Computed values

diffusion Monte Carlo on cohesion (with LDA's fixed nodes, against r2SCAN+rVV10) predicts that ScCl3 [C2/m] has a cohesive energy correction ΔE<sub>coh</sub> from diffusion quantum Monte Carlo of -0.12 eV/atom. DFT-r2SCAN predicts that the (210) facet of MgRh<sub>2</sub>Si [Fm-3m] has a surface energy γ of 1.75 J m⁻². r2SCAN+DMFT at 600 K gives wolframite-type MnMoO<sub>4</sub> [P2/c] a magnetic-ion PDOS normalized to the total DOS at the poorer DMFT gap edge (0 when the gap is absent or determined by a wide band) of 1 %. AFQMC on cohesion (with the RPA's size correction) gives Zn<sub>2</sub>As<sub>2</sub>O<sub>7</sub> [C2/m] an auxiliary-field QMC cohesive energy E<sub>coh</sub> of 4.10 eV/atom and a fraction of the cohesive energy due to electron correlation of 48 %. In experiments on CsNa3P4O12·4H2O (Imm2), the volume is 12.39 Å³/atom (diffraction). the RPA on the volume (on PBEsol's orbitals) gives CsNa<sub>3</sub>P<sub>4</sub>O<sub>12</sub>·4H<sub>2</sub>O [Imm2] a volume in the random-phase approximation of 12.22 Å3/atom. the RPA on formation and cohesion (on r2SCAN's orbitals) gives CaSb<sub>2</sub>F<sub>8</sub> [C2/m] a RPA cohesive energy of 4.00 eV/atom and a ΔE<sub>f</sub>^RPA of -2.83 eV/atom. r2SCAN+rVV10 predicts that Gd(C6H4O3N)(SO4)·2H2O [P-1] has a compression modulus of 24 GPa. spin-polarised G0W0@HSE06 gives LiNi3O4 [C2/m] a height of the lowest empty d state above the conduction band bottom from one-shot GW on top of HSE06 of 0.00 eV. DFT-HSE06 predicts that In<sub>2</sub>SnO<sub>5</sub> [Pnnm] has a theoretical min. direct gap of 2.89 eV. r2SCAN+U predicts that FeAsO3 [Pnma] has a compression modulus of 147 GPa. DFT-r2SCAN predicts that Hf<sub>3</sub>GeC<sub>2</sub> [P6<sub>3</sub>/mmc] has a ΔE<sub>f</sub> of -0.98 eV/atom. In the lab, Bi2CuO4 (P4/ncc) shows an ordered moment of 0.85 μB (for Cu, by neutron diffraction). r2SCAN+U gives kusachiite (Bi<sub>2</sub>CuO<sub>4</sub>) a max. atomic moment of 0.65 μB, a saturation magnetic polarisation J<sub>s</sub> of 0.00 T and an energy of the lowest non-ferromagnetic order relative to the ferromagnetic state of -7 meV per magnetic atom.